Calculations on Lu2SSe2 (Immm) (uniaxial [001] strain of +2%) with AM05 yield a conduction-band effective mass of 0.36 mₑ.
With BEEF-vdW, we obtain for BeMnSe2 (I-42d) (remark: not the ground state) a net magnetization of 1.25 μB/atom.
Calculations on CdPbS6Sn4 (P2/m) (external pressure of 8 GPa) with r2SCAN yield a longest S–X distance (X = first-shell neighbor) of 2.883 angstrom and a relative change in volume ΔV/V0 of -10.33 %.
Calculations on ordered In4.5Ga0.5Pb (P4/mmm) (+1.5% biaxial (010) strain at constant perpendicular cell length) with r2SCAN yield a DOS near EF (about ±0.4 eV) of 0.468 states/eV per atom, an E_strain of 3.367 meV per atom and an average in-plane stress (tensile positive) of 1.325 GPa.
Calculations on KLi2LaBr6 (R3) with sX-LDA yield a calculated min. direct gap of 5.215 eV.
Calculations on ordered Ba0.5Sr0.5TiO3 (P4/mmm) (keeping the BaSrZr2O6 lattice) with r2SCAN+rVV10 (remark: doubtful) yield a hole conductivity effective mass (directional harmonic mean) of 1.315 mₑ.
Calculations on AgAl3Pr (I4mm) with r2SCAN yield a transverse wave speed cT in a polycrystalline solid of 2.917 km s⁻¹ and a θD from elastic constants of 351.4 K.
With rVV10, we obtain for C2H6N10O2 (P-1) (external pressure of 4.5 GPa) a calculated min. direct gap of 2.998 eV.
Calculations on chalcopyrite CuInS2 (I-42d) (at 1.5 GPa) with r2SCAN yield an average volume per atom of 20.8 Å³ per atom. In experiments on CuInS2 (I-42d) at ambient pressure, the volume is 21.22 Å³/atom (diffraction).
With PBEsol, we obtain for GaBN2 (P3m1) (+2% biaxial strain in the (0001) plane, other dimensions held) (remark: without LO-TO splitting) a maximum zone-center phonon frequency (no LO-TO splitting) of 1029 1/cm.
With r2SCAN, we obtain for Fe2Ta3Zr2 (C2/m) (ε_biax = -1.2% in the (001) plane) a longest Zr–X distance (X = first-shell neighbor) of 2.599 angstrom and a lattice strain perpendicular to the (001) planes of 1.456 %.
Calculations on Al6SSe5 (P3m1) (external pressure of 1 GPa) with HSE06+D3 yield a calculated min. direct gap of 3.138 eV and a hole conductivity effective mass (directional harmonic mean) of 0.473 mₑ.